DFT results

| crystal | space group | case | theory | result | experimental value |
|---|---|---|---|---|---|
| calcite-type BO₃V | - | (0001)-plane biaxial strain: -2.4% | DFT-PBEsol | net magnetization 0.40 μ_B/atom | unstrained BO3V (R-3c): saturation moment per atom = 0.362 μB (single crystal, static magnetisation) |
| Hg₃SeTe₂ | P3m1 | ε_[0001] = -2.4%, uniaxial | Stillinger-Weber (force field) | strain energy 2.853 meV per atom; uniaxial normal stress (compression negative) -1.187 GPa | - |
| NZr | P6₃/mmc | - | DFT-PBEsol | ΔE_f -1.56 eV per atom | NZr (Fm-3m): formation enthalpy = -87 kcal/mol (298 K) |
| WMo3S8 | - | sheet, +4.5% uniaxial strain along a shortest lattice vector, other dimensions held | DFT-r2SCAN | electron affinity 4.68 eV | - |
| NTa | P6̄2m | (101̄0)-plane biaxial strain: -0.75% | DFT-PBE | mean density of states in a window of roughly ±0.2 eV centred on E_F 0.096 states/eV per atom; strain energy 2.666 meV per atom; ⟨σ_∥⟩ (tension positive) -4.813 GPa | - |
| BiClCuP | Pmn2₁ | - | PW91 | computed minimum direct energy gap 0.863 eV | - |
| ordered BaHf₀.₅Zr₀.₅O₃ | P4/mmm | ε_[001] = +2.25%, uniaxial | PET-MAD-S 1.6+D3(BJ) (machine-learned potential) | volume 14.8 Å3/atom | - |
| Pt3Cu3Al2 | R-3m | - | PBEsol+SOC | mean density of states in a window of roughly ±0.2 eV centred on E_F 0.336 states/eV per atom | - |
| C₇GeSnV₇ | P3m1 | - | MACE-MPA-0 (machine-learned potential) | min. optical phonon freq. at Γ (imag. as negative) 21.45 1/cm | - |
| InN₃Sc₂ | P3̄m1 | - | DFT-PBEsol | volumetric mass density 5.860 g/cm^3; mean NN distance 2.250 Å; length of lattice vector a 3.222 Å; c-axis lattice parameter 7.779 Å; ⟨d_NN⟩ (In site, 6-fold coordination) 2.310 Å | - |
| ordered In₀.₅Ga₀.₂₅Al₀.₂₅P | Cm | - | HSE06@PBE | computed minimum direct energy gap 1.974 eV | - |
| MoW2N3 | P-62c | +1% biaxial strain in the (11-20) plane | PET-MAD-S 1.6 (machine-learned potential) | volume 10.2 Å3/atom | - |